According to DFT-PBEsol, CsO3Cl (R3m) (remark: without LO-TO splitting) has an ω_max(Γ) of 926 1/cm.

At the DFT-PBEsol level, CaCd2P2 (P-3m1) (remark: without LO-TO splitting) shows an ω_max(Γ) of 254 1/cm.

At the DFT-PBEsol level, ZrNbCN (P3m1) (remark: without LO-TO splitting) shows an ω_max(Γ) of 707 1/cm.

According to DFT-PBEsol, rock-salt RbBr (remark: without LO-TO splitting) has an ω_max(Γ) of 86 1/cm. As measured, RbBr (Fm-3m) has a highest zone-centre phonon of 88 cm⁻¹ (film, far-infrared transmission).

At the PET-MAD-S 1.6 (machine-learned potential) level, TiWAl2 (P4/mmm) (using the TiCuAl2 cell parameters) (remark: without LO-TO splitting) shows an ω_max(Γ) of 409 1/cm.

At the CHGNet 0.3.0 (machine-learned potential) level, hcp Hf (P63/mmc) (at a pressure of 1 GPa) (remark: without LO-TO splitting) shows an ω_max(Γ) of 90 1/cm.

According to PET-OMAD-S (machine-learned potential), rhombohedral perovskite KO3Nb (remark: without LO-TO splitting) has an ω_max(Γ) of 556 1/cm. In experiments on it, the highest zone-centre phonon is 600 cm⁻¹ (A1(TO) frequency).

According to PET-MAD-S 1.6 (machine-learned potential), TaSiC2 (P3m1) (remark: without LO-TO splitting) has an ω_max(Γ) of 775 1/cm.